Benchmark for SnB2O3F2 (P31m)

Lattice constant a. Calculations give 4.547 Å with rVV10, 4.497 Å with r²SCAN+rVV10 and 4.51 Å with HSE06. Experiment gives 4.507 Å (single crystal, single-crystal X-ray diffraction).

Lattice constant c. Calculations give 4.741 Å with rVV10, 4.892 Å with HSE06 and 4.67 Å with r²SCAN+rVV10. In the lab it is 4.762 Å (single crystal, single-crystal X-ray diffraction).

Band gap. Calculations give 4.58 eV with optB88-vdW, 5.77 eV with HSE06, 7.47 eV with an optimally tuned hybrid with spin-orbit coupling, 4.56 eV with rev-vdW-DF2, 4.98 eV with r2SCAN, 4.45 eV with LDA, 4.47 eV with PBEsol, 4.48 eV with WC, 5.06 eV with mBEEF, 4.97 eV with SCAN+rVV10, 7.27 eV with GW (G₀W₀@r²SCAN), 4.91 eV with EV93, 4.50 eV with PBE and 4.99 eV with r²SCAN+rVV10. In the lab it is 5.1 eV (powder, UV-vis reflectance).